1. InGaAl3Sb5 (Imm2): DFT-PBEsol directional harmonic mean hole mass ⟨1/mh*⟩⁻¹ 0.108 m_0, Voigt–Reuss–Hill shear modulus 27.41 GPa, Young's modulus (Voigt–Reuss–Hill average) 69.74 GPa, VRH Poisson's ratio 0.272, estimated Vickers hardness (empirical correlation) 4.139 GPa
2. NbPd₂Al (P4/mmm): HISS elastic stiffness c13 170.1 GPa, elastic stiffness c33 257.4 GPa, elastic stiffness c44 115.5 GPa, VRH Poisson's ratio 0.331, polycrystalline P-wave velocity 5.623 km/s, polycrystalline transverse sound velocity 2.824 km/s
3. 1T-SnSe2 (P-3m1), +1% uniaxial strain along [0001]: HSE06+D3(BJ) calculated band gap Eg 1.3 eV; vs lab value: unstrained SnSe2 (P-3m1): band gap 1.0 eV
4. Be2PN3 (Cmc21): DFT-PBEsol directional harmonic mean hole mass ⟨1/mh*⟩⁻¹ 0.967 m_0, Voigt–Reuss–Hill shear modulus 182.3 GPa, Young's modulus (Voigt–Reuss–Hill average) 431.0 GPa, maximum zone-centre vibrational frequency of the computational cell 1013 1/cm, VRH Poisson's ratio 0.182, polycrystalline P-wave velocity 12.05 km/s
5. TaGe₂ (P6₂22): rev-vdW-DF2 mean atomic volume 17 A^3/atom; vs lab value: volume 15.79 Å³/atom (diffraction)
6. GeSi₉ (R3m): HSEsol calculated smallest valence-to-conduction band gap at the same k-point 2.088 eV, directional harmonic mean hole mass ⟨1/mh*⟩⁻¹ 0.213 m_0
7. Cd₃SeS₂ (Cmc2₁): DFT-r2SCAN Tr(κL)/3 at 300 K 7.850 W/(m·K), average lattice thermal conductivity of the isotopically pure crystal at 300 K 8.034 W/(m·K)
8. Cd4S3Se (I4/mmm), -2% uniaxial strain along [100]: DFT-r2SCAN (remark: without LO-TO splitting) highest Γ-point phonon frequency 244 1/cm
9. CaMgSe₂ (R3̄m): AM05 elastic stiffness c33 99.57 GPa, elastic stiffness c44 41.28 GPa, VRH Poisson's ratio 0.231, polycrystalline P-wave velocity 5.154 km/s, polycrystalline transverse sound velocity 3.047 km/s, θD from the mean sound velocity 353.0 K
10. La₂HfN (Immm): DFT-HSE06 polycrystalline transverse sound velocity 2.119 km/s, θD from the mean sound velocity 236.1 K
11. Ga₂AsSb (P3m1): DFT-PBEsol (remark: doubtful) mean atomic volume 26 A^3/atom
12. HfNb₃N₄ (Pmmm): DFT-PBEsol (remark: without LO-TO splitting) highest Γ-point phonon frequency 586 1/cm